{"formula": "Li2SrTa2Se7", "sg": "No. 139", "xc": "MACE-MPA-0 (machine-learned potential)", "cell volume per atom [Å3/atom]": 23.4}
{"formula": "Na2CoSnO4", "sg": "C2/m", "case": "+1% biaxial strain in the (001) plane", "xc": "PET-OMat-S (machine-learned potential)", "cell volume per atom [Å3/atom]": 12.0}
{"formula": "rocksalt germanium monosulfide", "sg": "No. 225", "xc": "DFT (PBEsol)", "cell volume per atom [Å3/atom]": 18.9, "experiment": "GeS (Pnma): volume = 20.48 Å³/atom (diffraction)"}
{"formula": "Ni3AlBi", "sg": "No. 187", "xc": "DFT-LDA", "cell volume per atom [Å3/atom]": 14.7}
{"formula": "BVC2", "sg": "No. 156", "xc": "r2SCAN meta-GGA", "cell volume per atom [Å3/atom]": 9.1}
{"formula": "In3GaSe3S", "sg": "P3m1", "case": "at 8 GPa", "xc": "PBEsol+D3", "cell volume per atom [Å3/atom]": 23.0}
{"formula": "Hf2Ta3NbN6", "sg": "No. 187", "xc": "DFT (PBEsol)", "cell volume per atom [Å3/atom]": 10.7}
{"formula": "Ge2As2Te5", "sg": "No. 164", "xc": "rev-vdW-DF2", "cell volume per atom [Å3/atom]": 27.6}
{"formula": "RbLiSO", "sg": "P3m1", "xc": "DFT (PBE)", "cell volume per atom [Å3/atom]": 23.4}
{"formula": "Hf4WSi5", "sg": "No. 166", "case": "at a pressure of 6 GPa", "xc": "DFT (PBEsol)", "cell volume per atom [Å3/atom]": 17.2}
{"formula": "InBAs2", "sg": "P-4m2", "xc": "DFT (PBE)", "cell volume per atom [Å3/atom]": 20.9}
{"formula": "cubic strontium titanium oxide", "case": "+1% uniaxial strain parallel to [110]", "xc": "r2SCAN+rVV10", "cell volume per atom [Å3/atom]": 11.9, "experiment": "unstrained SrTiO3 (Pm-3m): volume = 11.85 Å³/atom (diffraction)"}
{"formula": "Ta3VC2N2", "sg": "No. 156", "xc": "DFT (PBEsol)", "cell volume per atom [Å3/atom]": 10.4}
{"formula": "Zn4SeTe3", "sg": "No. 115", "xc": "DFT (PBE)", "cell volume per atom [Å3/atom]": 27.8}
{"formula": "CrWB2", "sg": "No. 38", "xc": "DFT (PBEsol)", "cell volume per atom [Å3/atom]": 9.3}
{"formula": "CoAl3", "sg": "No. 221", "case": "+3% uniaxial strain parallel to [111]", "xc": "r2SCAN meta-GGA", "cell volume per atom [Å3/atom]": 13.5}